Simulation summary

## Pt5PdSi3 [C2], Au substituting for Pd, 1 in 4
PBE results
lattice constant a: 12.76 Å
lattice constant b: 5.605 Å
cell length c: 4.128 Å
mean distance between the dopant and its 10 nearest neighbours: 2.757 Å
relative change in mean atomic volume: 0.724 %

## (11-20)-oriented TaSiC<sub>2</sub> surface [#160], 9.6 Å thin film
PBE results
remark: doubtful: it includes the strain energy of another functional's geometry
surface energy σ: 1.95 J/m²

## CoPdGe2 [P21], (001) surface, 14.6 Å film
LDA results
density of states within about 0.2 eV of the Fermi energy: 0.566 states/eV per atom

## Co3B [Pnma], (001) surface, 10.9 Å film
PBEsol results
⟨d<sub>NN</sub>⟩: 1.978 Å
slab thickness d between the centres of the outermost atoms: 9.739 Å
closest atom–atom distance: 1.910 Å

## V4GaS8 [F-43m], (001) surface, 14.4 Å film
LDA results
remark: doubtful
electron work function: 5.32 eV

## (001)-oriented rutile MoO<sub>2</sub> surface [#136], 8.0 Å thin film
PBE results
surface energy σ: 1.24 J/m²

## CuAu-ordered AlGaN2 [P-4m2]
CHGNet 0.3.0 (machine-learned potential) results
energy of mixing ΔE<sub>mix</sub> (reference states: GaN and AlN, both in space group F-43m): -16.51 meV/atom

## CuPt-ordered In2AsSb [R3m], (11-20) surface, 4.5 Å film
PBE results
⟨d<sub>NN</sub>⟩: 2.687 Å
slab thickness d between the centres of the outermost atoms: 3.138 Å
closest atom–atom distance: 2.633 Å

## (001)-oriented rutile HfO<sub>2</sub> surface [#136], 9.6 Å thin film
PBEsol results
surface energy σ: 1.89 J/m²

## MoW3O12 [Im-3m]
RPBE results
remark: doubtful
directional harmonic mean hole mass ⟨1/m<sub>h</sub>*⟩⁻¹: 1.954 m_e

## Cd2MgHgS2Te2 [Cm]
r2SCAN results
directional harmonic mean hole mass ⟨1/m<sub>h</sub>*⟩⁻¹: 0.274 m_e
energy of mixing ΔE<sub>mix</sub> (reference states: CdHgSTe and CdMgSTe, both in space group P3m1): -11.92 meV/atom

## MgCd<sub>3</sub>HgTe<sub>5</sub> [#44], V<sub>Te</sub><sup>0</sup> center (site 3 of 5), 30-atom cell, chemical potentials of the pure elements
r2SCAN+D3(BJ)-ATM results
remark: doubtful: it includes the strain energy of another functional's geometry
formation energy E<sub>f</sub>: 3.45 eV

## (001)-oriented perovskite BaZrS<sub>3</sub> surface [#62], 14.1 Å thin film
MACE-MPA-0 (machine-learned potential) results
surface energy σ: 0.45 J/m²

## In<sub>4</sub>AlGa<sub>3</sub>N<sub>8</sub> [#6]
SevenNet-0 (machine-learned potential) results
modulus of rigidity (Hill average): 65.61 GPa
Young's modulus (Voigt–Reuss–Hill average): 171.8 GPa
largest normal-mode wavenumber at the simulation cell's Brillouin-zone center: 646.2 cm⁻¹
energy of mixing ΔE<sub>mix</sub> (reference states: InGaN<sub>2</sub> and InAlN<sub>2</sub>, both in space group Pm): -2.160 meV/atom

## (11-20)-oriented wurtzite ZnS surface [#186], 5.8 Å thin film
r2SCAN+rVV10 results
EA: 3.20 eV
measured: ZnS (phase not stated): electron affinity = 3.9 eV (300 K)

## WReS<sub>3</sub>Te [#11], ultrathin sheet, 3L
rVV10 results
density of states within about 0.2 eV of the Fermi energy: 0.425 states/eV per atom

## HfZrNbTe<sub>6</sub>, I<sub>Te</sub> center (next to 1 Hf and 2 Zr) in a sheet, 1 in every 18 substituted
PBE results
remark: doubtful
electron work function: 4.53 eV

## (11-20)-oriented CsNbF<sub>6</sub> surface [#148], 12.0 Å thin film
rSCAN results
EA: 4.06 eV

## ScVSi<sub>2</sub>S<sub>2</sub> [#99]
revPBE results
density of states within about 0.4 eV of the Fermi energy: 0.443 states/eV per atom

## VTaC2 [P4/mmm], (110) surface, 8.7 Å film
PBE results
⟨d<sub>NN</sub>⟩: 2.075 Å
slab thickness d between the centres of the outermost atoms: 6.626 Å
closest atom–atom distance: 1.940 Å

## VSe<sub>2</sub> [#164], ultrathin sheet, 2L
LDA results
remark: doubtful
electron work function: 5.32 eV
measured: VSe2 (P-3m1): work function = 5 eV (film, 1 layer, 300 K, synchrotron photoemission)

## HfTa<sub>4</sub>C<sub>5</sub> [#71], V<sub>Ta</sub><sup>0</sup> center (site 1 of 2), 30-atom cell, chemical potentials of the pure elements
r2SCAN results
remark: doubtful: it includes the strain energy of another functional's geometry
formation energy E<sub>f</sub>: 4.28 eV

## Ti<sub>3</sub>C<sub>2</sub>Ge [#194], In<sub>Ge</sub> center, 1 in every 8 substituted
MACE-MPA-0 (machine-learned potential) results
substitution energy: 0.75 eV

## ordered Sn<sub>0.2</sub>Si<sub>0.8</sub>C [#156], V<sub>Si</sub><sup>0</sup> center (site 2 of 4), 30-atom cell, chemical potentials of the pure elements
r2SCAN results
remark: doubtful: it includes the strain energy of another functional's geometry
formation energy E<sub>f</sub>: 7.21 eV

## MgAl<sub>2</sub> [#141], (001) biaxial strain, ε<sub>∥</sub> = +1.5%
WC results
density of states within about 0.4 eV of the Fermi energy: 0.409 states/eV per atom

## YMnAs<sub>2</sub> [#129]
r2SCAN results
magnetic moment per atom: 0.96 μB per atom

## ordered In0.5Ga0.5AlO3 [R3, No. 146], neutral indium antisite on the gallium site, 40-atom cell, from the pure elements
PBE results
remark: doubtful: it includes the strain energy of another functional's geometry
formation energy E<sub>f</sub>: 1.24 eV

## AlGaTeSe, ultrathin sheet
PBEsol+D3(BJ) results
remark: doubtful
EA: 3.53 eV

## TaRu<sub>2</sub>Al [#123], Sn<sub>Al</sub> center, 1 in every 8 substituted
PBE results
lattice constant a: 3.129 Å
cell length c: 6.131 Å
mean distance between the dopant and its 8 nearest neighbours: 2.712 Å
relative change in mean atomic volume: 1.316 %

## InBr3 [C2/m], sheet, 2 layers
PBE+D3(BJ) results
cleavage energy: 0.19 J/m²

## Ga6PAs5 [P3m1], Si substituting for Ga (site 3 of 6), 1 in 18
LDA results
lattice constant a: 3.951 Å
cell length c: 19.27 Å
mean distance between the dopant and its 4 nearest neighbours: 2.349 Å
relative change in mean atomic volume: 0.234 %

## AgP<sub>2</sub>BiSe<sub>6</sub>, P<sub>Se</sub><sup>0</sup> center (3-fold site) in a sheet, supercell of 30 atoms
PBE results
electron work function: 5.43 eV